Compound  Space group  Case  Functional  Volume per atom [Å³ per atom]  expt.
Hf3ZrO8  P-4m2  -  PBE  11.3  -
rhodium  -  -  MS2  13.7  volume = 13.75 Å³/atom (diffraction)
WCr3O8  Pm  -1% biaxial strain in the (001) plane  PBE  11.1  -
fluorite magnesium fluoride  -  ε_[110] = -1%, uniaxial  PET-OMAD-S (machine-learned potential)  10.0  unstrained MgF2 (P42/mnm): volume = 10.87 Å³/atom (diffraction)
monoclinic hafnium cobalt platinum silicide (Hf₂CoPtSi₄)  Pm, no. 6  (001) biaxial strain, ε = +1.5%  LDA  15.2  -
tetragonal ordered Mg₂Si₀.₅Ge₀.₅  P4/mmm, no. 123  -  r2SCAN  21.3  -
orthorhombic ordered Hf₀.₅Ti₀.₅O₂  Pmmm, no. 47  ε_[010] = -1.5%, uniaxial  PET-OMat-S (machine-learned potential)  11.6  -
trigonal ordered InAs₀.₅Sb₀.₅  P3m1, no. 156  -  r2SCAN  31.8  -